- LaHfSbO6 (space group P21/c): r²SCAN+rVV10 atomic volume 13 Å³ per atom
- high quartz (SiO2): r²SCAN atomic volume 14 Å³ per atom [observed: volume 13.23 Å³/atom (diffraction)]
- SrV3NSe4 (space group Pmma): r²SCAN atomic volume 20 Å³ per atom
- TiNb2O4 (space group P1): r²SCAN+U atomic volume 12 Å³ per atom
- SrB4O7 (space group P21212): HSE atomic volume 8 Å³ per atom [observed: SrB4O7 (Pmn21): volume 8.42 Å³/atom (diffraction)]
- BiRuO5 (space group P-1): r²SCAN+rVV10 atomic volume 13 Å³ per atom
- Ni2Sc2O5 (space group P-1): r²SCAN+U atomic volume 10 Å³ per atom
- CoNiAl3 (space group P-4c2): r²SCAN atomic volume 13 Å³ per atom